WC predicts that the aluminum nitride AlN (Fm-3m) has a calculated lowest direct band-gap energy E$_{dir}$ of 5.622 eV. As measured, AlN (F-43m) has a smallest direct gap of 5.93 eV (film, spectroscopic ellipsometry).
DFT (PBEsol) gives ZnPbSSe (P4/mmm) a cell length a of 3.950 Å, a lattice parameter c of 5.746 Å, a density of 7.106 g/cc and a ⟨d$_{NN}$⟩ of 2.793 Å.
SevenNet-0 (machine-learned potential) gives the indium gallium antimonide In$_3$GaSb$_4$ (P-43m) a G$_{VRH}$ of 12.49 GPa, an isotropic Young's modulus in the Voigt–Reuss–Hill (VRH) scheme of 33.65 GPa, a second-order elastic constant C$_{11}$ of 49.72 GPa, a second-order elastic constant C$_{12}$ of 29.97 GPa, a second-order elastic constant C$_{44}$ of 14.62 GPa and a Hill-averaged Poisson ratio of 0.347.
PET-OMat-S (machine-learned potential) predicts that Ga$_5$P$_3$Sb$_2$ (R3m) has an atomic volume of 24.4 Å³/atom.
HSE06@PBE gives a two-dimensional crystal of gallium sulfide GaS (at the lattice parameters of GaSe) a calculated lowest direct band-gap energy E$_{dir}$ of 2.576 eV.
PBE+D3(BJ) predicts that WTaSe$_3$Te (P3m1) has a mean density of states in a window of roughly ±0.2 eV centred on E$_F$ of 0.634 states/eV per atom, an unscreened plasma energy averaged over polarisation directions of 1.527 eV, an intraband plasma frequency ω$_p$ (E ∥ ab) of 1.859 eV, a ⟨ρλ⟩ (orientational average) of 29.60 10⁻¹⁶ Ω m² and an in-plane ρλ product of 20.00 10⁻¹⁶ Ω m².
DFT (PBE) gives KCu4As2 (R-3m) (-1.5% biaxial strain in the (0001) plane) a mean density of states in a window of roughly ±0.2 eV centred on E$_F$ of 0.266 states/eV per atom, a strain energy of 5.061 meV atom⁻¹ and an avg. in-plane stress (+ = tension) of -2.846 GPa.
SevenNet-0 (machine-learned potential) gives MgCd2Zn3O6 (C222) (+4.5% shear strain between [100] and [010]) a strain energy of 4.591 meV atom⁻¹ and a shear stress τ of 2.370 GPa.
DFT (PBEsol) gives Zn$_7$S$_4$Se$_3$ (R3m) a calculated lowest direct band-gap energy E$_{dir}$ of 1.379 eV.
rev-vdW-DF2 predicts that hexagonal BN (under 1 GPa pressure) (remark: doubtful) has a hole effective mass m$_h$* harmonically averaged over directions of 0.926 m₀.
PET-MAD-S 1.6 (machine-learned potential) gives the strontium zirconium nitride SrZrN$_2$ (R-3m) (under biaxial strain of -0.8% in the (0001) plane) a strain energy of 2.221 meV atom⁻¹ and an avg. in-plane stress (+ = tension) of -3.068 GPa.
SevenNet-0 (machine-learned potential) gives TaVO4 (Pmn21) a lowest zone-centre optic mode frequency (negative when imaginary) of 53.80 1/cm.
PBE+D3(BJ) gives CuBr-IV (P4/nmm) (+2.25% biaxial strain in the (001) plane) (remark: doubtful: the cell may not be fully relaxed) a calculated band gap of 0.83 eV. Experimentally, unstrained CuBr (F-43m) has a band gap of 2.94 eV (298 K).
revPBE predicts that HfGe$_2$SiO$_8$ (Cmm2) has a hole effective mass m$_h$* harmonically averaged over directions of 1.619 m₀.
SevenNet-l3i5 (machine-learned potential) gives AlMoCo6 (P-6m2) (+1.6% biaxial strain in the (11-20) plane) a strain energy of 5.071 meV atom⁻¹ and an avg. in-plane stress (+ = tension) of 4.504 GPa.
PET-OMAD-S (machine-learned potential) gives InGaAl2Sb4 (Pmm2) (P = 3 GPa) a lowest zone-centre optic mode frequency (negative when imaginary) of 35.75 1/cm.
PET-OMAD-S (machine-learned potential) predicts that Ga2Al3BSb6 (P3m1) has a heat of formation of 0.06 eV per atom.
DFT (PBEsol) gives NiCuAl2 (P4/mmm) a cell length a of 2.903 Å, a lattice parameter c of 5.823 Å, a density of 5.962 g/cc and a ⟨d$_{NN}$⟩ of 2.499 Å.
DFT (PBEsol) predicts that the lead zinc sulfide PbZnS$_2$ (R-3m) has a heat of formation of -0.51 eV per atom.
MEAM (force field) predicts that hcp Co (P63/mmc) (remark: without LO-TO splitting) has a top zone-centre optical mode of 269 1/cm.
PET-OMat-S+D3(BJ) (machine-learned potential) predicts that the indium gallium aluminum antimonide In$_2$Ga$_4$AlSb$_7$ (Imm2) has an atomic volume of 30.6 Å³/atom.
rigid-ion Morse (force field) predicts that SnGe$_3$O$_8$ (Cmmm) has an atomic volume of 10.0 Å³/atom.
DFT (r2SCAN) predicts that PbSi$_4$C$_4$Sn (P3m1) has a mean density of states in a window of roughly ±0.2 eV centred on E$_F$ of 0.164 states/eV per atom.
DFT (PBEsol) predicts that ZnBi2PbO6 (R3) has an electron band mass of 2.54 m₀.